- monoclinic SnGeSiO6 (P2, no. 3): MACE-MPA-0 (machine-learned potential) (remark: without LO-TO splitting) top zone-centre optical mode 1029 cm⁻¹
- orthorhombic ZrPtSi2 (Pmn21, no. 31): PW91 DOS near E_F (about ±0.2 eV) 0.266 states/eV per atom
- ordered Sb2S1.5Se1.5, ultrathin sheet: vdW-DF2 E_vac − E_VBM 6.1 eV
- tetragonal Hf2N (P42/mnm, no. 136), +1% [001] uniaxial strain: WC DOS near E_F (about ±0.2 eV) 0.433 states/eV per atom
- Cd2TeSe (P-4m2), -1.5% biaxial strain in the (001) plane: PW91 strain energy E_s 1.932 meV per atom, mean in-plane normal stress in the tension-positive convention -0.626 GPa
- YOBr, ultrathin sheet: DFT (PBEsol) in-plane ⟨Y_2D⟩ 111.7 N/m
- tetragonal NaIn2 (I4/mmm, no. 139): DFT (PBEsol) B_0 29 GPa
- cubic LiZnN (F-43m, no. 216), biaxially strained by +1.6% in the (110) plane: PBE+D3 softest optical mode frequency at q = 0 (negative if unstable) 299.8 cm⁻¹
- trigonal Bi2MnGeTe5 (P3m1, no. 156): DFT (r2SCAN) (remark: doubtful) CBM effective mass 0.20 m_e
- cubic Fe3NiC (Pm-3m, no. 221): DFT (PBEsol) volume per atom 10 Å³/atom
- alpha-YAl3: RPBE (remark: without LO-TO splitting) top zone-centre optical mode 321 cm⁻¹
- In2GaP3 (Imm2), +1.6% uniaxial strain along [010]: GW (G₀W₀@PBE) calculated band gap 1.5 eV
- 4H-ZnS, biaxially strained by +1.5% in the (0001) plane: DFT (r2SCAN) volume per atom 20 Å³/atom [measured: unstrained ZnS (4-layer polytype, P63mc): volume = 19.81 Å³/atom (diffraction)]
- tetragonal MgSn3Cd2O6 (P4mm, no. 99), under an applied pressure of 1.5 GPa: HSE06@PBE calculated E_g^dir 1.508 eV
- Pb2BiTaO6 (Pmm2): rev-vdW-DF2 formation energy per atom -1.9 eV per atom
- ZnCrNiO4 (Imma): PBE+U volume per atom 11 Å³/atom
- orthorhombic CoNiSi2 (Pmn21, no. 31), (100) plane strained biaxially by +2%, remaining dimensions unchanged: DFT (PBE) average nearest-neighbour interatomic distance 2.307 Å, shortest center-to-vertex distance in the Co coordination polyhedron 2.322 Å, maximum first-shell bond length around cobalt 2.794 Å
- orthorhombic Na6NiO4 (Cmc21, no. 36): DFT (r2SCAN) largest atomic spin magnetic moment 1.600 Bohr magnetons
- rhombohedral BaTiO3, biaxially strained by -3% in the (0001) plane: DFT (PBEsol) unit-cell parameter a 5.488 Å, unit-cell edge length c 7.038 Å, ρ_calc 6.328 g/cm³, average nearest-neighbour interatomic distance 2.064 Å, shortest center-to-vertex distance in the Ba coordination polyhedron 2.745 Å, maximum first-shell bond length around barium 2.884 Å [measured: unstrained BaTiO3 (P4mm): density = 5.9 g/cm³; unstrained BaTiO3 (R3m): a = 5.655, c = 6.955 Å (diffraction)]
- orthorhombic ordered Cd0.25Zn0.75S0.5Te0.5 (Cmm2, no. 35), biaxially strained by -2% in the (010) plane: DFT (PBEsol) volume per atom 24 Å³/atom
- W2MoO9 (Cmmm), +1.5% biaxial strain in the (001) plane: DFT (LDA) calculated band gap 0.0 eV
- trigonal Al3As2Sb (P3m1, no. 156), (10-10) plane strained biaxially by +1.5%, remaining dimensions unchanged: hybrid DFT (HSE06) calculated E_g^dir 1.287 eV
- EuPd2Zn2Al (P6/mmm): PBE+U largest atomic spin magnetic moment 6.730 Bohr magnetons
- MgCd5O6 (P3m1): MACE-MPA-0 (machine-learned potential) formation energy per atom -1.4 eV per atom